Within r²SCAN, B3 Cr2 [Cmcm] (+0.5% strain applied along the [010] axis) is found to have an average volume per atom of 7.8 Å³ per atom. Measurements on unstrained B3 Cr2 (Cmcm) find a volume of 8.10 Å³/atom (diffraction).

Co1 Ni1 Ru4 Ta2 [P4/mmm] was studied in mBEEF, where its average volume per atom equals 13.4 Å³ per atom.